We ran GGA-PBEsol on the M'-YTaO4 (010) surface (P2/c) (16.6 Å thick) (remark: doubtful: it includes the strain energy of another functional's geometry) and found that its surface energy is 0.84 J/m2.
We ran GGA-PBE on Ti3Mo3Al2C4 (P3m1) and found that its density of states within about 0.4 eV of the Fermi level is 0.428 states/eV per atom, its shear modulus (Hill average) is 132.5 GPa, its Young's modulus (Hill average) is 325.2 GPa, its elastic constant C11 is 369.7 GPa, its elastic constant C12 is 109.6 GPa and its elastic constant C13 is 122.3 GPa.
When Sn substituting for Sb in PbSb2O3S3 (Cm) (1 in 6) is calculated with r²SCAN, the lattice constant a is 5.837 Å, the lattice constant b is 9.965 Å, the lattice constant c is 5.940 Å, the mean distance from the doped site to its 3 nearest neighbours is 2.089 Å and the change in volume per atom is 0.650 %.
When the Fe2CoNi (110) surface (Pmmm) (8.2 Å thick) is calculated with GGA-PBE, the surface energy is 2.12 J/m2.
When I at the Se position (I_Se) in permingeatite (Cu3SbSe4) (1/16 substitution) is calculated with r²SCAN (remark: doubtful: it includes the strain energy of another functional's geometry), the substitution energy is 0.35 eV.
We ran LDA on a neutral vacant Al site (Va_Al) in GaAlN2 (P3m1) (36-atom supercell) and found that its mean outward shift of the defect site's first shell of neighbours is 0.222 Å and its largest shift of a host atom is 0.225 Å.
We ran GGA-PBE on the SnGeTe2 (010) surface (Cm) (8.6 Å thick) and found that its electron affinity is 4.04 eV.
When the Al2CTe (11-20) surface (R3m) (9.1 Å thick) is calculated with HSEsol, the electron affinity is 3.78 eV.
We ran r²SCAN on the ZrB12 (001) surface (Fm-3m) (3.7 Å thick) (remark: doubtful: it includes the strain energy of another functional's geometry) and found that its surface energy is 3.86 J/m2.
We ran r²SCAN on a neutral Ac vacancy in AcH2 (Fm-3m) (48-atom cell) and found that its density of states within about 0.4 eV of the Fermi level is 0.270 states/eV per atom.
We ran PBE+D4 on the fcc Au (111) surface (4.7 Å thick) and found that its surface energy is 1.20 J/m2. Measurements on Au (Fm-3m) find a mean surface energy of 1.39 J/m² (polycrystal).
We ran r²SCAN on a neutral vacant Si site (Va_Si) (next to 6 Si, 4 Ti and 2 Zr) in ZrTi3Si8 (Amm2) (36-site supercell, all Δμ = 0 relative to the elemental phases) and found that its defect formation energy is 0.91 eV.
We ran r²SCAN on a neutral Pt-on-Cu antisite (Pt_Cu) (next to 8 Cu and 4 Pt) in PtCu4 (Immm) (35-atom supercell) and found that its density of states within about 0.4 eV of the Fermi level is 0.367 states/eV per atom.
When the body-centered cubic Mo (110) surface (11.2 Å thick) is calculated with GGA-PBE, the density of states within about 0.2 eV of the Fermi level is 0.834 states/eV per atom.
We ran HSE06@PBE on the CdHgZn2S4 (010) surface (Cm) (3.9 Å thick) and found that its calculated smallest direct gap is 3.452 eV.
When the (010) surface plane of nisbite (NiSb2) (12.7 Å thick) is calculated with GGA-PBE, the work function is 4.49 eV.
When the (11-20) surface of HgZnSSe (P3m1) (8.0 Å film) is calculated with GGA-PBEsol, the surface energy is 0.15 J/m2.
When the baddeleyite-type HfO2 (001) surface (7.9 Å thick) is calculated with r2SCAN+D3(BJ), the ionization energy is 7.49 eV.
We ran RPBE on a neutral Ga vacancy in YGa2 (P6/mmm) (24-atom cell, Ga-rich) (remark: doubtful: it includes the strain energy of another functional's geometry) and found that its defect formation energy is 1.13 eV.
We ran GGA-PBEsol on the Cu3In2AlO6 (100) surface (C2/m) (15.2 Å thick) and found that its calculated band gap is 0.45 eV.
We ran GGA-PBE on Se at the F position (Se_F) (next to 2 Cs and 4 Rb) in Cs2RbF3 (Fmmm) (-1.2% biaxial strain in the (110) plane (cubic {100}), 1 in 15 substituted) and found that its net spin moment of the cell is 1 μB and its largest spin moment on one atom is 0.697 μB.
When Ti5Te2Se2 (C2/m) is calculated with GGA-PBEsol, the shortest distance between two atoms is 2.553 Å.
We ran r²SCAN on ScNbO4 (I41/a) and found that its hole mass (harmonic mean over directions) is 1.848 m_e.
When N at the O position (N_O) (site 1 of 2) in Rh2O3(II)-type In2O3 (1/24 substitution) is calculated with r2SCAN0, the calculated widest gap near the Fermi level is 3.117 eV, the calculated gap between filled and empty levels is 3.117 eV, the net spin moment of the cell is 1 μB and the largest spin moment on one atom is 0.713 μB. In experiments on undoped In2O3 (Ia-3), the band gap is 2.7 eV.
When the (001) surface of Ti2NbN3 (I4/mmm) (19.2 Å film) is calculated with GGA-PBEsol, the mean distance to the nearest neighbour is 2.085 Å, the distance between the film's outermost nuclei is 17.29 Å and the shortest distance between two atoms is 2.036 Å.
When alpha-ZrSi (Pnma) is calculated with PET-MAD-S 1.6 (machine-learned potential), the volume is 17.7 Å³/atom. In experiments on ZrSi (Pnma), the volume is 17.41 Å³/atom (diffraction).
When Sn substituting for Al (next to 1 As and 3 P) in Al2PAs (R3m) (1 in 14) is calculated with GGA-PBEsol, the lattice constant a is 3.971 Å, the lattice constant c is 19.33 Å, the mean distance from the doped site to its 4 nearest neighbours is 2.593 Å and the change in volume per atom is 1.572 %.
We ran HSE on the gamma-SnF2 (001) surface (P41212) (6.1 Å thick) and found that its electron affinity is 2.53 eV.
We ran GGA-PBE on a neutral vacant Ge site (Va_Ge) (next to 1 Ge and 3 Si) in SiGe (Cm) (36-atom supercell) (remark: doubtful) and found that its net spin moment of the cell is 0.250 μB and its largest spin moment on one atom is 0.046 μB.
When a neutral vacant Zn site (Va_Zn) in Mg2CdZnO4 (P4mm) (32-site supercell, all Δμ = 0 relative to the elemental phases) is calculated with PBEsol+D3(BJ) (remark: doubtful: it includes the strain energy of another functional's geometry), the defect formation energy is 4.39 eV.
We ran PBE+D3(BJ) on the InAlO3 (001) surface (C2/m) (11.7 Å thick) (remark: doubtful: it includes the strain energy of another functional's geometry) and found that its surface energy is 1.67 J/m2.
When Hg at the Si position (Hg_Si) in SiAl7 (P4/mmm) (1/8 substitution) is calculated with GGA-PBE (remark: doubtful: it includes the strain energy of another functional's geometry), the substitution energy is 0.34 eV.